DFT results

r²SCAN gives CrHf<sub>2</sub>N<sub>4</sub>Ti (Imma) (Imma ordered phase, 46% dissimilar pairs) a V/N of 10.4 Å³ per atom.
HSE06+D3 predicts that C<sub>38</sub>H<sub>22</sub> (P2<sub>1</sub>/c) (pressure: 2 GPa) has a V/N of 9.3 Å³ per atom. As measured, C38H22 (P21/c) at ambient pressure has a volume of 10.64 Å³/atom (173 K, diffraction).
HSE predicts that CuGaO<sub>6</sub>Si<sub>2</sub> (R3) (pressure: 5 GPa) has a V/N of 8.7 Å³ per atom.
r²SCAN gives Na3Cu3P2Se2S6 (P1) a V/N of 20.9 Å³ per atom.
rev-vdW-DF2 gives F<sub>2</sub>O<sub>2</sub>Pd (P-1) a V/N of 12.8 Å³ per atom.
r²SCAN predicts that Au<sub>2</sub>CNPb<sub>4</sub>Rh<sub>2</sub> (I4/mmm) has a V/N of 20.9 Å³ per atom.
LDA gives Mg3Cd2HgSe6 (P3m1) a V/N of 26.3 Å³ per atom.
optB86b-vdW predicts that alpha-O<sub>3</sub>W (P4/nmm) has a V/N of 14.1 Å³ per atom. In experiments on O3W (P4/nmm), the volume is 13.83 Å³/atom (diffraction).
r²SCAN gives HfMo<sub>2</sub>N<sub>2</sub>V (Amm2) a V/N of 12.6 Å³ per atom.
r²SCAN predicts that CN (Pnnm) has a V/N of 6.2 Å³ per atom.
GGA-PBEsol gives YV2Ru3 (P4/mmm) (at 6 GPa) a V/N of 14.6 Å³ per atom.
PET-OMat-S+D3(BJ) (machine-learned potential) gives Se (C2221) (remark: doubtful: it relaxed to a cell whose proportions differ from the given one's by over 8%) a V/N of 27.4 Å³ per atom. Experimentally, Se (P21/c) has a volume of 30.28 Å³/atom (diffraction).
r²SCAN gives PdRu<sub>3</sub>Sc<sub>4</sub> (P4/mmm) a V/N of 16.7 Å³ per atom.
HSE predicts that CuFe<sub>4</sub>Hf<sub>5</sub> (P4/mmm) has a V/N of 15.7 Å³ per atom.
EAM (force field) predicts that A15 Mo<sub>3</sub>Pt (Pm-3n) (pressure: 10 GPa) has a V/N of 15.5 Å³ per atom. In experiments on Mo3Pt (Pm-3n) at ambient pressure, the volume is 15.50 Å³/atom (diffraction).
GGA-PBEsol gives GeRh<sub>4</sub>Sc<sub>2</sub>Sn (P4/nmm) a V/N of 15.3 Å³ per atom.
HSE gives CoGdPbSi<sub>2</sub> (Aem2) (pressure: 5 GPa) a V/N of 17.9 Å³ per atom.
GGA-PBEsol gives CuPb<sub>5</sub> (P4/mmm) a V/N of 26.7 Å³ per atom.
HSE predicts that KAuPSe3 (C2/m) has a V/N of 28.7 Å³ per atom.
MACE-MPA-0 (machine-learned potential) gives Cl<sub>3</sub>Np (P6<sub>3</sub>/m) (ε_[0001] = +0.5%, uniaxial) a V/N of 25.9 Å³ per atom. Experimentally, unstrained Cl3Np (P63/m) has a volume of 25.36 Å³/atom (diffraction).
MACE-MPA-0 (machine-learned potential) predicts that A15 PtV<sub>3</sub> (Pm-3n) (ε_[111] = -2%, uniaxial) has a V/N of 13.8 Å³ per atom. When unstrained PtV3 (Pm-3n) is measured, the volume is 13.89 Å³/atom (diffraction).
PET-OMat-S (machine-learned potential) predicts that GaIr<sub>2</sub>Ti (I4/mmm) (ε_[001] = -2%, uniaxial) has a V/N of 14.6 Å³ per atom.
PET-OMat-S (machine-learned potential) predicts that AgCu<sub>5</sub>Ru<sub>2</sub> (P3m1) has a V/N of 13.2 Å³ per atom.
r²SCAN+D3(BJ) predicts that Ga<sub>7</sub>InSe<sub>5</sub>Te<sub>3</sub> (P3m1) ((0001) biaxial strain, ε = +3%) has a V/N of 28.3 Å³ per atom.